Simulation summary

1. Cu2ZnSnSeTe3 (Cm): HSEsol V/N 26.5 Å^3/atom
2. La2O2S (Pnnm, #58): MACE-MPA-0 (machine-learned potential) (remark: doubtful) V/N 19.5 Å^3/atom [experimental value: La2O2S (P-3m1): volume = 19.70 Å³/atom (diffraction)]
3. FrCs2ScF6 (I4/m, #87): r²SCAN density 4.792 g cm⁻³, nearest-neighbor distance averaged over all atoms 2.316 Å, unit-cell parameter a 6.717 Å, lattice parameter c 9.951 Å, mean Fr–neighbor distance (6 nearest neighbors) 2.954 Å, mean Cs–neighbor distance (6 nearest neighbors) 3.142 Å
4. MoAl3 (Fmmm, #69): r²SCAN near-Fermi-level density of states (DOS, window half-width ≈ 0.4 eV) 0.673 states/eV per atom, largest normal-mode wavenumber at the simulation cell's Brillouin-zone center 411.6 cm⁻¹
5. Cs2Sn2Te5S (P1, #1): r²SCAN V/N 42.3 Å^3/atom
6. Y4N3 (I4/mmm, #139): r²SCAN intrinsic resistivity at 300 K 34.0 uOhm cm
7. In2Ga2AlP5 (I-4m2, #119), in the unit cell of In2Ga2AlAs5: r²SCAN nearest-neighbor distance averaged over all atoms 2.502 Å, avg. NN distance at the P site (4 neighbors) 2.532 Å
8. L12 Pt3Sn (Pm-3m, #221), +1% (111) biaxial strain: HSE06 calculated bandgap 0.00 eV
9. Pt4AgTi4Cu (Pmm2): MACE-MPA-0 (machine-learned potential) θD^el 286.7 K
10. CaZnHg4Se4Te2 (Cm), at 4 GPa: PBEsol calculated smallest direct gap 0.273 eV
11. cubic SrF2 (Fm-3m, #225), starting from the orthorhombic Pnma phase: PBEsol (remark: doubtful: a label or description may not fit the structure that was computed) relative energy (fluorite-type polymorph taken as zero) -0.04 meV/atom
12. CsCaSbBr6 (P312, #149): r²SCAN electron band mass 1.25 m_e